Calculated properties

Zr2GeAsS4 [P-3m1] by HSE06 hybrid DFT → formation energy -1.3 eV/atom
Pb4MgSe5 [C2/m] by the study of doping limits (r2SCAN+rVV10, against HSE06's band edges) → p-type doping limit above the valence-band top -0.57 eV, n-type doping limit below the conduction-band bottom 0.03 eV
O5Sc2Zr [C2/c, no. 15] by r2SCAN meta-GGA → density 4.35 g/cm³, energy above competing phases 62 meV/atom, cohesive energy 7.23 eV/atom
GaSiTe [R-3m, no. 166] by r2SCAN+rVV10 → bulk modulus 35 GPa
AsCdHO6Te [P2_1, no. 4], (001) facet by r2SCAN+rVV10 → ionization energy 7.0 eV
AlGe8Pr12Si3 [Amm2, no. 38] by r2SCAN meta-GGA → bulk modulus 74 GPa
HfN4W2 [Pbcn, no. 60], (110) facet by r2SCAN meta-GGA → surface energy 2.7 J/m2
O2V [P-1, no. 2] by r2SCAN+U → calculated least direct gap 0.61 eV
O7Rh2Th2 [Fd-3m, no. 227] by r2SCAN+U → net magnetic moment 0.0 μB/atom
WTcIr2 [P4/mmm] by r2SCAN meta-GGA → calculated band gap 0.0 eV
LaNbO4 [I41/a], (101) surface by r2SCAN meta-GGA → surface energy 1.0 J/m2
ISe3V3 [P3m1, no. 156] by r2SCAN+D4 → density 5.62 g/cm³, energy above competing phases 71 meV/atom
Sr3Si2O7 [P21/c] by r2SCAN meta-GGA → formation energy -3.3 eV/atom
IrO16Ru7 [Immm, no. 71], (100) facet by r2SCAN meta-GGA → work function 5.7 eV
Bi2AuTe5 [R-3m] by r2SCAN+rVV10 → calculated band gap 0.0 eV
InAlO3 [C2/m] by HISS → calculated band gap by HISS 5.42 eV, calculated excess of the least direct gap over the band gap by HISS 0.12 eV
B26Be2HfMg3 [P1, no. 1] by HSE06 hybrid DFT → calculated least direct gap 1.47 eV, calculated band gap with spin-orbit coupling 1.22 eV
La3SbHO2Cl [P4/nmm] by r2SCAN+rVV10 → calculated band gap 0.9 eV
CrPV [Pnma, no. 62], (210) facet by r2SCAN+rVV10 → surface energy 2.0 J/m2
BaLiSb [P6_3/mmc, no. 194] by r2SCAN meta-GGA → volume 32 Å³/atom; vs measured: volume = 31.22 Å³/atom (293 K, diffraction)
Ge4SrY3 [Pmmn, no. 59] by r2SCAN meta-GGA → density 5.55 g/cm³, energy above competing phases 28 meV/atom, cohesive energy 4.59 eV/atom, states at Fermi level 0.42 per eV per atom
Cs2F4Sn [Cmcm, no. 63] by r2SCAN meta-GGA → shear modulus 8 GPa, Young's modulus 19 GPa
Ag5F2PdPt4 [P-3m1, no. 164] by r2SCAN meta-GGA (remark: the magnetic order is undecided) → net magnetic moment 0.0 μB/atom
Co3Ni2 [P4132] by r2SCAN meta-GGA → shear modulus 81 GPa, Young's modulus 215 GPa
AsGe8Sb2Te5Zr8 [P1, no. 1] by r2SCAN meta-GGA → net magnetic moment 0.0 μB/atom
Bi5O16Sb3 [P-1, no. 2] by HSE06 hybrid DFT → calculated band gap 3.2 eV
Pb7Tl [Fm-3m, no. 225], (110) facet by r2SCAN meta-GGA → surface energy 0.3 J/m2
Ni2O7Sc2 [Fd-3m, no. 227] by r2SCAN meta-GGA → bulk modulus 233 GPa
AlGaN4TiZn [Pc, no. 7] by HSE06 hybrid DFT → calculated least direct gap 4.54 eV, calculated band gap with spin-orbit coupling 4.28 eV
CuGaNiTcTi2 [P3m1, no. 156] by r2SCAN meta-GGA → formation energy -0.5 eV/atom
AcRu2Ge2 [Pnma] by r2SCAN meta-GGA → density 9.23 g/cm³, energy above competing phases 236 meV/atom, cohesive energy 5.24 eV/atom, states at Fermi level 0.44 per eV per atom
Cl4In3K [R3m, no. 160] by r2SCAN+rVV10 → density 3.99 g/cm³, energy above competing phases 66 meV/atom, cohesive energy 3.05 eV/atom